DFT results

r²SCAN predicts that MgScAlO4 (R3m) has a magnetic moment of 0.00 μB per atom. r2SCAN+rVV10 predicts that Cs2NiSe4 (C2/m) (remark: the crystal is unstable) has an energy given off on taking up O2 of 4.04 eV per molecule. HSE06 gives Cs2AgRhCl6 (Fm-3m) a calculated band gap of 2.28 eV. HSE06 predicts that RbEuBi (P4/nmm) has a calculated band gap of 1.22 eV. r²SCAN gives NiB (Pnma) a volume of 7.9 Å³ per atom. When NiB (Cmcm) is measured, the volume is 8.02 Å³/atom (diffraction). r²SCAN gives V5Pt3N (P6_3/mcm) a largest atomic moment of 1.03 μB, a magnetisation of 0.00 T, a size of the spin polarisation at Fermi level of 0.0 % and a lead of parallel spins over the best other order of -58 meV per magnetic atom. HSE06 gives Rb2PbCl6 (Fm-3m) a calculated least direct gap of 2.28 eV. r2SCAN, static, by perturbation theory predicts that α-LiMgP has a powder's static d of 7.55 pm/V and a largest static d for like polarisations of 10.32 pm/V.